DFT results

Compound, Space group, Method, Average volume per atom [A^3/atom], observed
Cu2ZnSiS4, Pmn21, LDA, 17.0, "volume 18.26 Å³/atom (296 K, diffraction)"
monoclinic tungsten(VI) oxide, P2_1/c, rev-vdW-DF2, 13.2, volume 13.24 Å³/atom (diffraction)
Cs2ZnGe3Te8, P2_12_12_1, optB86b-vdW, 35.8, "volume 35.86 Å³/atom (293 K, diffraction)"
TmNi2B2C, I4/mmm, AM05, 10.3, -
C14 TiMn2, -, PBE+D3, 12.3, volume 13.38 Å³/atom (diffraction)
Ni3V2O8, Cmce, r2SCAN0, 10.5, "volume 10.70 Å³/atom (299 K, diffraction)"
CaMn2O4, Pbcm, LAK, 11.2, "volume 10.91 Å³/atom (300 K, diffraction)"
Ca2InNbO6, P21/c, HSEsol, 12.1, volume 12.52 Å³/atom (diffraction)
aluminate sodalite Ca4Al6WO16, I-43m, vdW-DF-cx, 15.3, volume 14.85 Å³/atom (diffraction)
MnP-type cobalt monophosphide, -, PBE+U, 11.5, volume 11.66 Å³/atom (diffraction)
full-Heusler Co2FeGe, -, PBEsol, 11.3, -
vacancy-ordered double perovskite Rb2TeBr6, Fm-3m, vdW-DF-cx, 34.4, -